DFT-r2SCAN gives orthorhombic YAcPdSe2S [Cmcm] a volume of 23.7 Å³ per atom.
r2SCAN+U+rVV10 gives orthorhombic KMnBr3 [Pnma] a volume of 28.1 Å³ per atom.
r2SCAN0 predicts that cubic CsRb2LuCl6 [Fm-3m] has a volume of 38.9 Å³ per atom.
Experimentally, Rh3Te2 (Cmcm) has a volume of 17.70 Å³/atom (diffraction). DFT-r2SCAN predicts that orthorhombic Rh3Te2 [Cmcm] has a volume of 18.0 Å³ per atom.
DFT-r2SCAN predicts that BaMgBeP2 [P3m1] has a volume of 22.4 Å³ per atom.
DFT-PBE gives cubic LiCo2 [Fd-3m] a volume of 12.6 Å³ per atom.
HSEsol gives Li2ZnSiSe4 [I-4] a volume of 22.2 Å³ per atom.
DFT-PBE gives cubic TiSnO3 [Pm-3m] a volume of 12.3 Å³ per atom.
DFT-PBE gives orthorhombic KLi2Bi [Pmmn] a volume of 29.7 Å³ per atom.
DFT-r2SCAN predicts that monoclinic Pb2NiOsO6 [P21/c] has a volume of 12.3 Å³ per atom.
DFT-r2SCAN gives cubic Cs2PdBr6 a volume of 34.7 Å³ per atom.
DFT-r2SCAN gives tetragonal SrS2 [I4/mcm] a volume of 24.0 Å³ per atom.
DFT-r2SCAN predicts that trigonal Mg2Rh3Ga [P-3m1] has a volume of 14.1 Å³ per atom.
r2SCAN+U gives triclinic Mn5F16 [P-1] a volume of 13.1 Å³ per atom.
r2SCAN+rVV10 predicts that YThPSe3 [P21/m] has a volume of 23.2 Å³ per atom.
r2SCAN+rVV10 gives tetragonal TlInAl2Te4 [I422] a volume of 30.6 Å³ per atom.
DFT-PBE predicts that Pb3SnO2F4 [P21/m] has a volume of 20.1 Å³ per atom.
DFT-r2SCAN predicts that trigonal YZr5C2N [P3m1] has a volume of 17.7 Å³ per atom.
r2SCAN+U gives rhombohedral Mn2ScOsO6 [R3] a volume of 11.4 Å³ per atom.
As measured, YOCl (P4/nmm) has a volume of 16.75 Å³/atom (diffraction). DFT-PBE gives matlockite-type YOCl a volume of 17.2 Å³ per atom.
DFT-r2SCAN predicts that tetragonal VCrH4 [P4/mmm] has a volume of 6.4 Å³ per atom.
DFT-r2SCAN gives cubic TiMoOs2 [Fm-3m] a volume of 14.8 Å³ per atom.
In the lab, SrAuBi (P63/mmc) shows a volume of 28.80 Å³/atom (diffraction). DFT-PBE predicts that SrAuBi [P63mc] has a volume of 30.5 Å³ per atom.
DFT-r2SCAN gives AcMnGe [P63/mmc] a volume of 26.0 Å³ per atom.